Calculated properties

When Au$_3$TaS$_3$Te in R3m is calculated with PET-MAD-S 1.6 (machine-learned potential), the average volume per atom is 26.4 Å³ per atom.
When LaNiCuGa in R3m (-3% axial strain in the [1$\bar{1}$00] direction) is calculated with MACE-MPA-0 (machine-learned potential), the average volume per atom is 18.9 Å³ per atom.
When orthorhombic LaGaO$_3$ in Pnma is calculated with DFT-PBEsol, the average volume per atom is 11.7 Å³ per atom. Experiment gives it a volume of 11.74 Å³/atom (diffraction).
When Y2CuAg in Amm2 is calculated with DFT-HSE06, the average volume per atom is 23.6 Å³ per atom.
When ordered SnSe$_{0.5}$S$_{0.5}$ in C2/m is calculated with PET-OMat-S (machine-learned potential), the average volume per atom is 26.4 Å³ per atom.
We ran DFT-HSE06 on CaB2ZrO6 in R-3c and found that its average volume per atom is 11.5 Å³ per atom.
When Ru$_2$Ge in P$\bar{6}$2m is calculated with PET-OMAD-S (machine-learned potential), the average volume per atom is 14.0 Å³ per atom.
When HfPtSi in F$\bar{4}$3m is calculated with DFT (LDA), the average volume per atom is 18.0 Å³ per atom. As measured, HfPtSi (Pnma) has a volume of 15.91 Å³/atom (diffraction).
When LiHgBr$_3$ in C2/m is calculated with PBEsol+D3(BJ), the average volume per atom is 26.1 Å³ per atom.
When Ga$_4$PNSb$_2$ in Pmm2 is calculated with DFT-HSE06, the average volume per atom is 21.6 Å³ per atom.
We ran r2SCAN+rVV10 on Cu$_2$MnSiSe$_4$ in I$\bar{4}$2m and found that its average volume per atom is 21.4 Å³ per atom.
When Ti$_2$CuAg$_3$ in P$\bar{6}$m2 ((11$\bar{2}$0)-plane biaxial strain: +1.5%) is calculated with HSE03, the average volume per atom is 16.5 Å³ per atom.